First-principles data

formula & symmetry & system & method & remark & result & observed \\
\hline
Mn2ZnO3 & Immm & - & r2SCAN & - & largest spin moment on one atom 4.480 μB & - \\
ZnCl$_{2}$ & R$\bar{3}$m & - & HSE06 & - & theoretical band gap 5.49 eV & - \\
PdInSn$_{2}$ & P$\bar{3}$m1 & +2.4% biaxial strain in (10$\bar{1}$0), no Poisson relaxation & PET-OMat-S (machine-learned potential) & - & energy relative to the unstrained cell 9.820 meV/atom; mean in-plane stress, positive in tension 2.396 GPa & - \\
RuNi$_{2}$Cd & Fm$\bar{3}$m & - & SCAN & - & density of states within about 0.2 eV of the Fermi level 0.974 states/eV per atom; mean Fermi velocity 2.721 10⁵ m/s; spin polarisation near the Fermi level -58.66 %; largest spin moment on one atom 1.698 μB & - \\
YSc2InN4 & I-4m2 & -0.8% uniaxial strain along [110] & PBEsol & - & mean transverse strain 0.178 % & - \\
c-BAs & - & - & GFN1-xTB (tight binding) & - & theoretical band gap 1.25 eV & band gap 1.81 eV (cubic) \\
TlBi$_{2}$ & P6/mmm & - & PBE & - & lattice constant a 5.697 Å; lattice constant c 3.482 Å; density 10.56 g/cm³; mean distance to the nearest neighbour 3.353 Å & a = 5.68, c = 3.37 Å (hexagonal AlB2-type, powder XRD) \\
Al$_{3}$AsSb$_{2}$ & P3m1 & -1% equibiaxial strain in (10$\bar{1}$0) & PET-OMAD-S (machine-learned potential) & - & energy relative to the unstrained cell 1.858 meV/atom; mean in-plane stress, positive in tension -1.106 GPa & - \\
orthorhombic WP$_{2}$ & - & +1.2% equibiaxial strain in (001) & PBE & - & volume 15.1 Å³/atom & unstrained WP2 (Cmc21): volume 14.64 Å³/atom (diffraction) \\
LaYSc2O6 & Cm & +1% biaxial strain in the (001) plane & SevenNet-0 (machine-learned potential) & - & energy relative to the unstrained cell 0.680 meV/atom; mean in-plane stress, positive in tension 0.793 GPa & - \\
RbSbF$_{6}$ & R$\bar{3}$ & - & PBEsol & without LO-TO splitting & top optical phonon 614 cm-1 & - \\
NbMoS$_{3}$Se & P3m1 & +3.6% equibiaxial strain in (0001) & BLYP & - & density of states within about 0.2 eV of the Fermi level 0.505 states/eV per atom & - \\
CoV2Se4 & C2/m & - & PBEsol & - & density of states within about 0.2 eV of the Fermi level 0.732 states/eV per atom & - \\
ScIn$_{3}$Al$_{2}$N$_{6}$ & P3m1 & uniaxial strain ∥ [0001]: +4.5%, transverse dimensions constant & PBEsol & - & theoretical band gap 0.49 eV & - \\
Ba$_{2}$CaHf$_{3}$O$_{9}$ & P4/mmm & - & MACE-MPA-0 (machine-learned potential) & without LO-TO splitting & top optical phonon 829 cm-1 & - \\
GeHfCSn & R3m & at 1 GPa & PBEsol & - & density of states within about 0.2 eV of the Fermi level 0.391 states/eV per atom; mean Fermi velocity 7.207 10⁵ m/s & - \\